Simulation summary

Compound & Symmetry & System & observed & Theory & Remark & Result \\
\hline
cubic lithium hexafluoroarsenate & Fm-3m, No. 225 & - & - & DFT-LDA & - & calculated band gap 5.13 eV \\
tetragonal Pb4SSe2Te & P4/mmm, No. 123 & - & - & BEEF-vdW & - & calculated smallest direct gap 0.366 eV \\
cubic TiNb3CN3 & Pm-3m, No. 221 & - & - & SevenNet-l3i5 (machine-learned potential) & - & longitudinal speed of sound in a polycrystal 7.752 km/s; transverse speed of sound in a polycrystal 3.792 km/s; elastic Debye temperature 573.8 K \\
monoclinic SnGe2SeTeS & Cm, No. 8 & - & - & GGA-PBEsol & - & density of states within about 0.4 eV of the Fermi level 0.089 states/eV per atom; highest zone-centre vibration of the computed cell 260.9 cm⁻¹ \\
CdSrICl3 & R3m & - & - & PET-OMat-S (machine-learned potential) & doubtful: it relaxed to a cell whose proportions differ from the given one's by over 8% & elastic constant C44 5.62 GPa; Poisson's ratio (Hill average) 0.336; longitudinal speed of sound in a polycrystal 2.533 km/s; transverse speed of sound in a polycrystal 1.259 km/s; elastic Debye temperature 127.8 K \\
cubic BaSrMgMoO6 & F-43m, No. 216 & - & - & r²SCAN & - & mean electron effective mass 1.12 electron masses \\
hexagonal TiMoSi & P-62m, No. 189 & - & - & r²SCAN & doubtful & resistivity from phonons at 300 K (in the basal plane) 260.0 μΩ cm; resistivity from phonons at 300 K (along c) 80.39 μΩ cm; electron-phonon coupling constant λ 1.357; electrons' mean free path at 300 K 1.100 nm \\
tetragonal sodium niobate & P4mm, No. 99 & - & - & r²SCAN & - & mean electronic relative permittivity 4.786; long-wavelength refractive index (mean over directions) 2.188; birefringence (extraordinary less ordinary index) -0.203 \\
cubic RhAsSe & P213, No. 198 & under 10 GPa pressure & - & HSE12s & - & volume 16.4 Å³ per atom \\
orthorhombic W2Nb & Cmcm, No. 63 & -1.2% (100) biaxial strain & - & HSE & - & volume 16.1 Å³ per atom \\
MgLaAgP2 & P3m1 & - & - & mBJ & - & calculated band gap 1.24 eV \\
monoclinic Sc2NbSiO7 & Cm, No. 8 & - & - & PBEsol+DMFT & - & calculated band gap 0.00 eV \\
tetragonal SrMgHfPt2 & I-4m2, No. 119 & - & - & optB86b-vdW & - & density of states within about 0.2 eV of the Fermi level 0.623 states/eV per atom \\
WO2 & Fm-3m & - & WO2 (P21/c): volume = 11.09 Å³/atom (diffraction) & PET-OMat-S (machine-learned potential) & - & volume 10.7 Å³ per atom \\
tetragonal sodium aluminate & P41212, No. 92 & - & NaAlO2 (β, Pna21): density = 2.693 g/cm³ & r²SCAN & - & density 2.739 g/cm³; mean distance to the nearest neighbour 1.889 Å; lattice constant a 5.308 Å; lattice constant c 7.055 Å; mean distance from the Na site to its 4 nearest neighbours 2.332 Å \\
orthorhombic SrMgZnAl2 & Imm2, No. 44 & - & - & DFT-LDA & - & formation energy -0.24 eV per atom \\
orthorhombic BeCdSeTe & Pmm2, No. 25 & - & - & HSE & - & lattice constant a 4.044 Å; lattice constant b 4.132 Å; lattice constant c 6.060 Å; density 5.379 g/cm³; mean distance to the nearest neighbour 2.441 Å; shortest distance from Te to its first shell of neighbours 2.458 Å \\
orthorhombic Sc2InAlN4 & Cmmm, No. 65 & -3% (100) biaxial strain & - & SevenNet-0 (machine-learned potential) & - & energy relative to the unstrained cell 28.32 meV/atom; mean in-plane stress, positive in tension -14.32 GPa \\
tetragonal LaRu2SiAs & I4mm, No. 107 & - & - & HSE & - & volume 17.9 Å³ per atom \\
rhombohedral Cs4ZnAsP & R3m, No. 160 & - & - & DFT-LDA & - & mean electron effective mass 0.27 electron masses \\
RbCdBiI6 & P312 & at 1.5 GPa & - & r²SCAN & - & lattice constant a 7.764 Å; lattice constant c 7.389 Å; density 5.030 g/cm³; mean distance to the nearest neighbour 3.042 Å; shortest distance from Cd to its first shell of neighbours 2.975 Å; longest distance from Cd to its first shell of neighbours 2.975 Å \\
Ba2ZnO3 & Pnma & - & - & HSE & - & calculated smallest direct gap 4.152 eV \\
In3Ga2P4As & Imm2 & -1% biaxial strain in the (001) plane & - & GGA-PBEsol & - & energy relative to the unstrained cell 1.522 meV/atom; mean in-plane stress, positive in tension -1.041 GPa \\
Ti3GeN4O2 & P1 & - & - & HSE & - & formation energy -1.60 eV per atom \\
tetragonal MgAg2SiSe4 & I-42m, No. 121 & - & - & PBEsol+D3(BJ)-ATM & - & volume 23.9 Å³ per atom \\
tetragonal Cs2SeF2Cl4 & I4/mmm, No. 139 & +2.25% uniaxial deformation along [110] & - & PET-MAD-S 1.6 (machine-learned potential) & without LO-TO splitting & highest zone-center phonon frequency 435 cm⁻¹ \\
orthorhombic CoPtB2 & Amm2, No. 38 & lattice fixed to that of CoNiB2 & - & r²SCAN & - & mean distance to the nearest neighbour 1.896 Å; mean distance from the Pt site to its 7 nearest neighbours 2.146 Å \\
hexagonal NbAu2 & P6/mmm, No. 191 & under 4 GPa pressure & NbAu2 (P6/mmm) at ambient pressure: volume = 16.69 Å³/atom (diffraction) & DFT-LDA & - & volume 16.2 Å³ per atom \\
orthorhombic Mg3ZnCd & Imm2, No. 44 & under 1.5 GPa pressure & - & HSEsol & - & calculated band gap 0.00 eV \\
cubic CuInGa4O8 & F-43m, No. 216 & - & - & MACE-MPA-0 (machine-learned potential) & - & bulk modulus 150 GPa \\
cubic MgHg3Te4 & P-43m, No. 215 & - & - & PET-OMAD-S (machine-learned potential) & - & longitudinal speed of sound in a polycrystal 2.616 km/s; transverse speed of sound in a polycrystal 1.084 km/s; elastic Debye temperature 112.4 K \\
KLu2TaO6 & C2/m & - & - & HSE & doubtful & hole mass (harmonic mean over directions) 1.947 m_e \\